Computed values

Li2CN2 (space group I4/mmm), +1.5% biaxial strain in the (001) plane by LDA → conduction-band effective mass 0.72 m0
PbSnTe2 (space group R-3m) by r²SCAN → atomic volume 33.6 Å³/atom
Cu3Sb (tricopper antimonide) (space group Fm-3m) by GGA-PBEsol → atomic volume 14.4 Å³/atom
CNb2Sn MAX phase (space group P63/mmc) by GGA-PBEsol → calculated density 8.446 g/cm^3, average distance from each atom to its closest neighbor 2.380 Å, lattice constant a 3.233 Å, c-axis length 13.75 Å, average distance from the Sn site to its 6 nearest neighbors 2.963 Å [measured: density 8.4 g/cm³, a = 3.243, c = 13.774 Å (293 K, powder XRD)]
In2Si2O7 (indium disilicate) (space group C2/m) by LDA → theoretical lowest direct bandgap 3.059 eV
cesium silver antimony chloride double perovskite (space group Fm-3m), +1.2% biaxial strain in the (111) plane by GGA-PBEsol (remark: without LO-TO splitting) → maximum zone-center phonon frequency (no LO-TO splitting) 264 cm⁻¹ [measured: unstrained Cs2AgSbCl6 (Fm-3m): highest zone-centre phonon 288 cm⁻¹ (powder, Raman)]
SrCd (space group Pm-3m), +3.38% shear strain between [001] and [110] by GGA-PBEsol → electronic mean free path ℓ at 300 K 7.895 nm
AlB2N2P (space group I-4m2), -3.6% uniaxial strain along [100] by GGA-PBEsol → atomic volume 9.1 Å³/atom
ordered Sc0.5In0.5N (space group P4/nmm) by SevenNet-0 (machine-learned potential) → wavenumber of the lowest-lying optical phonon at the Brillouin zone centre (negative if imaginary) 107.0 cm⁻¹
ScIrSi3 (space group I4mm) by r²SCAN → atomic volume 16.2 Å³/atom
alpha-quartz SiO2 (space group P3121), +2.4% uniaxial strain along [0001] by PBEsol+D3 → total energy per atom referenced to zero strain 2.600 meV/atom, uniaxial normal stress (compression negative) 2.817 GPa
NiSbSc (space group F-43m), on the lattice of LuNiSb by WC (remark: doubtful: the gap is so narrow that the bands may be inverted) → orientationally averaged effective hole mass (harmonic average) 0.329 m0
CaGaSnH (space group P3m1) by WC → theoretical bandgap energy 0.20 eV
GeSiW (space group I4mm) by MACE-MPA-0 (machine-learned potential) → second-order elastic constant C44 140.4 GPa, ν (Hill average) 0.216, longitudinal wave velocity of the polycrystalline aggregate 6.149 km/s, polycrystalline transverse sound velocity 3.702 km/s, Debye temperature from elastic constants 500.8 K
KO2Y (space group R-3m), on the lattice of KLaO2 by BLYP → compression modulus 38 GPa
AsBaMg2Sb (space group C2/m) by LDA → conduction-band effective mass 0.34 m0
CaP2Zn2 (space group P-3m1) by RPBE+D3 → orientationally averaged effective hole mass (harmonic average) 0.232 m0
B2Co2Y (space group I4/mmm) by GGA-PBEsol → theoretical bandgap energy 0.00 eV
CuAl3 (space group Cmmm) by PET-OMAD-S (machine-learned potential) → compression modulus 91 GPa
CdAs2 (cadmium diarsenide) (space group I4122), -2.4% biaxial strain in the (001) plane by RPBE → theoretical bandgap energy 0.00 eV [measured: unstrained CdAs2 (I4122): band gap 1.0 eV (approximate value, crystalline)]
TiMo2Al (space group P4/mmm) by GGA-PBEsol → average DOS within approximately ±0.2 eV of the Fermi level 0.702 states/eV per atom, average Fermi velocity 3.891 10⁵ m/s, G_VRH 76.86 GPa, E_VRH 200.2 GPa, second-order elastic constant C11 242.6 GPa, second-order elastic constant C12 145.4 GPa
Ni2ScSn (space group Fm-3m), on the lattice of ScPd2Sn by LDA → average DOS within approximately ±0.2 eV of the Fermi level 0.706 states/eV per atom, average Fermi velocity 3.743 10⁵ m/s, maximum site-projected spin moment 0.000 μB
CuIrW2 (space group Pmm2) by GGA-PBEsol → atomic volume 14.2 Å³/atom
GaAs (gallium arsenide), +2.25% shear strain between [110] and [001] by GGA-PBEsol → total energy per atom referenced to zero strain 1.917 meV/atom, shear stress 1.196 GPa
zinc-blende AlAs (space group F-43m), +3% uniaxial strain along [110] by GW (G₀W₀@PBE) → theoretical bandgap energy 1.84 eV [measured: unstrained AlAs (F-43m): band gap 2.16 eV]
CHfN2Ti2 (space group I4/mmm) by PET-OMat-S (machine-learned potential) → G_VRH 167.1 GPa, E_VRH 410.7 GPa, second-order elastic constant C11 457.9 GPa, second-order elastic constant C12 150.2 GPa, second-order elastic constant C13 121.8 GPa, second-order elastic constant C33 575.9 GPa
Ge (germanium), at 1 GPa by PBEsol on HSE06 bands with spin–orbit coupling → mean mobility of electrons over crystal directions at 300 K 3250 cm²/Vs, hole mobility at 300 K averaged over x, y and z 1904 cm²/Vs [measured: Ge (Fd-3m) at ambient pressure: electron mobility 3800 cm²/(V s) (298 K, approximate), hole mobility 1900 cm²/(V s) (bulk)]
CHfW (space group P3m1) by r²SCAN → average DOS within approximately ±0.2 eV of the Fermi level 0.241 states/eV per atom, average Fermi velocity 2.392 10⁵ m/s, G_VRH 129.4 GPa, E_VRH 331.0 GPa, second-order elastic constant C11 438.2 GPa, second-order elastic constant C12 163.7 GPa
CaCd2P2 (space group P-3m1) by GGA-PBE → orientationally averaged effective hole mass (harmonic average) 0.187 m0
CLi (space group Immm), +1.6% biaxial strain in the (001) plane by WC → total energy per atom referenced to zero strain 2.290 meV/atom, average of the two in-plane principal stresses (tension taken as positive) 1.937 GPa
Ir2TiW (space group P4/mmm) by r²SCAN → product of resistivity and electron mean free path, averaged over directions 7.710 10⁻¹⁶ Ω m², basal-plane resistivity scaling figure of merit (ρ_0λ) 7.320 10⁻¹⁶ Ω m², ρλ product along [001] 8.632 10⁻¹⁶ Ω m², ν (Hill average) 0.316, longitudinal wave velocity of the polycrystalline aggregate 5.170 km/s, polycrystalline transverse sound velocity 2.682 km/s
Ca3BN3 (space group P4/mmm), -3.6% biaxial strain in the (001) plane, other dimensions held by PBE+rVV10L → theoretical lowest direct bandgap 0.438 eV